DFT results

| crystal | symmetry | system | theory | calculated width of the largest electronic gap close to E_F [eV] | calculated E_LUMO − E_HOMO [eV] | experimental value |
|---|---|---|---|---|---|---|
| Sc₂Se₃ | C2/m | I substituting for Se (I_Se) (site 1 of 2), 1 in 18 | HSE06 | 1.460 | 0.000 | undoped Sc2Se3 (Fddd): band gap = 2.13 eV |
| Cd₃Se₂Te | Fdd2 | - | LDA | 0.391 | 0.391 | - |
| 1T-HfSe₂ | P3̄m1 | - | B3PW91 | 1.536 | 1.536 | band gap = 1.13 eV (1T octahedral layered) |
| Y₂CSe | P6₃/mmc | Cl substituting for Se (Cl_Se), 1 in 8 | HSE06 | 0.538 | 0.000 | - |